crystal; space group; case; functional; result; experiment
vacancy-ordered double perovskite cesium platinum iodide; -; -; r2SCAN+rVV10; V/N 40.4 A^3/atom; volume = 40.73 Å³/atom (diffraction)
Hg9O8F2; P-1; treated as non-magnetic; r2SCAN+D4; formation energy per atom -0.60 eV per atom; -
Cs2AgHgCl6; I4/mmm; -; r2SCAN+rVV10; "degree of spin polarisation of a current flowing in the best direction 0.0 %; maximum altermagnetic spin splitting 0.00 eV; mean altermagnetic spin-splitting energy ⟨ΔE⟩ 0.000 eV"; -
Cs2TlBi; Fm-3m; -; r2SCAN+rVV10; formation energy per atom -0.23 eV per atom; -